With revTPSS, we obtain for Cr3Fe3Sn2 (space group P-6m2) (+2% [0001] uniaxial strain) a magnetic moment of 0.92 μ_B/atom. With r2SCAN, we obtain for Ca2CoFeO6 (space group Fm-3m) a magnetic moment of 0.57 μ_B/atom. With PBEsol, we obtain for DyIn5Rh (space group P4/mmm) a magnetic moment of 0.64 μ_B/atom. With r2SCAN, we obtain for Co3Cu3Ni4 (space group P3m1) (remark: doubtful) a magnetic moment of 0.80 μ_B/atom. Calculations on CuNi3 (space group Pm-3m) (at 8 GPa) with LDA (VWN) (remark: doubtful) yield a magnetic moment of 0.30 μ_B/atom. Calculations on orthorhombic perovskite lanthanum manganese oxide ((001)-plane biaxial strain: +1.6%, cell clamped out of plane) with PBEsol yield a magnetic moment of 0.80 μ_B/atom. Calculations on Co2Pd (space group P-3m1) (+1.5% strain along [0001], no Poisson relaxation) with PBE yield a magnetic moment of 1.26 μ_B/atom. With PBEsol, we obtain for CoTe2Zn (space group P-4m2) ((001) plane strained biaxially by +1.5%) a magnetic moment of 0.00 μ_B/atom. Calculations on HfMoO4 (space group P4/mmm) with PBEsol (remark: not the ground state) yield a magnetic moment of 0.33 μ_B/atom. Calculations on Cu2O4SiZn (space group P-3m1) with LDA+U yield a magnetic moment of 0.00 μ_B/atom. Calculations on CuMnO2 (space group P-1) (at 10 GPa) with LDA yield a magnetic moment of 0.00 μ_B/atom. Calculations on O15PbV6 (space group Cm) with PBE+U yield a magnetic moment of 0.09 μ_B/atom. Calculations on KNaNiF4 (space group Fmm2) (-0.5% biaxial strain in the (001) plane) with r2SCAN yield a magnetic moment of 0.00 μ_B/atom. With r2SCAN, we obtain for Ca3FeN3 (space group P6_3/m) ((0001) plane strained biaxially by -0.5%) a magnetic moment of 0.00 μ_B/atom. With r2SCAN, we obtain for Ba3O9V4 (space group C2) a magnetic moment of 0.50 μ_B/atom. With PBEsol, we obtain for B2 PtMn (space group Pm-3m) (at 10 GPa) a magnetic moment of 2.19 μ_B/atom. With PBE+U, we obtain for BaO7SrV2 (space group Immm) a magnetic moment of 0.00 μ_B/atom. Calculations on MgTi2O4 (space group Fd-3m) with PBEsol yield a magnetic moment of 0.05 μ_B/atom. With PBE, we obtain for CsCl-type cobalt monosilicide (space group Pm-3m) a magnetic moment of 0.28 μ_B/atom. With PBE, we obtain for CuAl2-type chromium diantimonide (space group I4/mcm) (AFM, alternating (110) planes) a magnetic moment of 0.00 μ_B/atom. Measurements on CrSb2 (I4/mcm) find a saturation moment per atom of 0.4 μB (saturation moment). Calculations on L12 Fe3Pt (space group Pm-3m) with LAK yield a magnetic moment of 2.39 μ_B/atom. Measurements on Fe3Pt (Pm-3m) find a saturation moment per atom of 2.2 μB (Cu3Au (L1_2) type, ordered, extrapolated to 0 K, magnetization). With PBE, we obtain for CuMnN2Rb (space group P-4m2) (at 3 GPa) a magnetic moment of 0.60 μ_B/atom. Calculations on ordered Ni3Ga0.5Al0.5 (space group P4/mmm) ((001) plane strained biaxially by -1%) with PBEsol yield a magnetic moment of 0.17 μ_B/atom. Calculations on O6RuSr2Ti (space group P4/mmm) (at 1.5 GPa) with PBEsol yield a magnetic moment of 0.05 μ_B/atom.